Calculations on WAl3 in I4/mmm with DFT (r2SCAN) yield a volume per atom of 14.9 Å^3/atom.
Calculations on AgCuS₄SiZn in No. 82 with DFT (PBEsol) yield a volume per atom of 18.8 Å^3/atom.
With DFT (r2SCAN), we obtain for BBi₂Ni₆ in No. 225 a volume per atom of 13.0 Å^3/atom.
Calculations on Co₂MoPt₃ in No. 187 with PET-OMat-S (machine-learned potential) yield a volume per atom of 14.2 Å^3/atom.
With DFT (r2SCAN), we obtain for Pt5NiGe3 in Amm2 a volume per atom of 14.9 Å^3/atom.
With DFT (PBEsol), we obtain for CoFe₂Mn in No. 139 (remark: doubtful) a volume per atom of 10.5 Å^3/atom.
Calculations on Ni₃Pd₃Pt₂ in No. 47 with GAM (remark: doubtful) yield a volume per atom of 14.3 Å^3/atom.
Measurements on Bi2Se3 (R-3m) at ambient pressure find a volume of 28.38 Å³/atom (diffraction). With vdW-DF, we obtain for Bi₂Se₃ (bismuth selenide) in No. 166 (pressure: 2 GPa) a volume per atom of 29.6 Å^3/atom.